C6H4N2Se (space group P21/c); HSE06+D3(BJ); cell volume per atom: 11.9 Å³/atom [lab value: volume 12.63 Å³/atom (291 K, diffraction)]
ordered Sn0.25Si0.75O2 (space group Cmmm); rigid-ion Morse (force field); cell volume per atom: 9.2 Å³/atom
MnNb2S4Se2 (space group P3m1), no spin; DFT (LDA) (remark: doubtful: it includes the strain energy of another functional's geometry); E − E_FM (FM-initialized reference): -135.9 meV per Mn atom
B6AlPSb6 (space group Imm2); SevenNet-0 (machine-learned potential); ΔH_f: 0.24 eV atom⁻¹
LaCeCu2Si2 (space group P-3m1); SevenNet-0 (machine-learned potential) (remark: without LO-TO splitting); highest phonon wavenumber at q = 0 (without LO–TO splitting): 278 1/cm
ordered W0.5Mo0.5S0.5Se1.5 (space group P2_1/m), at 1.5 GPa; vdW-DF2; cell volume per atom: 22.1 Å³/atom
Hf2Pd3Au4 (space group C2/m), +0.8% uniaxial strain along [010]; hybrid DFT (HSE06); theoretical band gap: 0.00 eV
BaCu2P2 (space group P4/nmm), under biaxial strain of +3% in the (001) plane; DFT-PBEsol; D(E) averaged from about 0.2 eV below to about 0.2 eV above E_F: 0.411 states/eV per atom; direction-averaged in-plane stress σ_ip (positive for tension): 4.327 GPa
NbMoIr6 (space group P-6m2); DFT-PBEsol; cell volume per atom: 14.4 Å³/atom
Sb4S3Se3, sheet, +2% biaxial strain in its plane; SCAN (remark: doubtful); ionization potential: 5.79 eV
Hf2Zr2C3O (space group R-3m); DFT-PBEsol; lowest q = 0 optical phonon frequency ν_opt (minus sign if imaginary): 98.56 1/cm
Cu2GaAsSe4 (space group I-4); DFT-PBEsol; orientationally averaged effective hole mass (harmonic average): 0.651 m₀; median energy of optical transitions: 2.162 eV